First-principles data

- IrRhZnGa in F-43m, -1.5% biaxial strain in the (110) plane: PBEsol volume 13 Å³ per atom
- NbScO₄ in C2/m, #12: r2SCAN (remark: doubtful: two programs disagree under PBEsol) shortest distance from Nb to another atom 1.807 Å
- NbTaHf in I4mm, #107: r2SCAN-L formation energy 0.1 eV per atom
- ZrCuZn2 in F-43m: PBEsol (remark: without LO-TO splitting) highest zone-center phonon frequency 226 cm⁻¹
- SrMn2C2 in I4/mmm: HISS net magnetic moment 0.9 μB per atom
- 2H-WTe2 in P63/mmc, +2.4% biaxial strain in the (0001) plane, other dimensions held: r2SCAN+rVV10 energy relative to the unstrained cell 14.70 meV/atom, mean in-plane stress, positive in tension 3.653 GPa
- CsYSnCl6 in P312, -1.5% biaxial strain in the (0001) plane: r2SCAN+SOC volume 38 Å³ per atom
- PdMn₂Nb₃ in P4/mmm, #123: PBEsol volume 15 Å³ per atom
- TiCu2Al in Fm-3m, +3% uniaxial strain along [110], other dimensions held: r2SCAN (remark: without LO-TO splitting) highest zone-center phonon frequency 294 cm⁻¹
- Rb2H2Se in C2/c: SevenNet-l3i5+D3(BJ) (machine-learned potential) formation energy -0.6 eV per atom
- CdLiNaO₂ in C2/m, #12, +2.25% biaxial (001) strain at constant perpendicular cell length: PBEsol (remark: without LO-TO splitting) highest zone-center phonon frequency 528 cm⁻¹
- WGe₂ in I4/mmm, #139, uniaxially strained by +1% along [110]: r2SCAN lowest optical phonon at the zone centre (negative if imaginary) 157.5 cm⁻¹
- Ti₂CdZnMg₂O₈ in Imm2, #44: optB86b-vdW (remark: doubtful: it includes the strain energy of another functional's geometry) formation energy -2.7 eV per atom
- Mg3HgO4 in P3m1: r2SCAN lowest optical phonon at the zone centre (negative if imaginary) 26.08 cm⁻¹, mean lattice thermal conductivity at 300 K 8.338 W/(m K), lattice thermal conductivity across the c axis at 300 K 12.13 W/(m K), lattice thermal conductivity along the c axis at 300 K 0.748 W/(m K), mean lattice thermal conductivity at 300 K with a single isotope of each element 8.605 W/(m K)
- ZnCuIrSr in R3m, #160: MACE-MPA-0 (machine-learned potential) formation energy -0.2 eV per atom
- W in Pm3̄n, #223: r2SCAN volume 16 Å³ per atom [observed: volume = 16.42 Å³/atom (diffraction)]
- Sc2InN3 in I4/mmm: GW (G0W0 from HSE06) calculated smallest direct gap 1.731 eV
- NbTaP₂ in Pmm2, #25, +0.75% biaxial strain parallel to (010): optPBE-vdW volume 16 Å³ per atom
- Lu2AsBi in R-3m, -1.2% biaxial strain in the (0001) plane: r2SCAN volume 26 Å³ per atom
- Ga₃AlPBi₃ in Pmm2, #25: PBEsol bulk modulus 50 GPa
- Ba₄TeSI₂ in P2/m, #10: HSE06 lowest optical phonon at the zone centre (negative if imaginary) 45.29 cm⁻¹
- Pt₃Ba₂ in P3̄m1, #164: HISS bulk modulus 34 GPa
- ZnCdSe₂ in P6₃mc, #186: r2SCAN lowest optical phonon at the zone centre (negative if imaginary) 30.52 cm⁻¹, mean lattice thermal conductivity at 300 K 5.412 W/(m K), lattice thermal conductivity across the c axis at 300 K 5.709 W/(m K), mean lattice thermal conductivity at 300 K with a single isotope of each element 5.547 W/(m K)
- SnTi₂S₅Se in P3m1, #156: r2SCAN+rVV10 lowest optical phonon at the zone centre (negative if imaginary) 23.36 cm⁻¹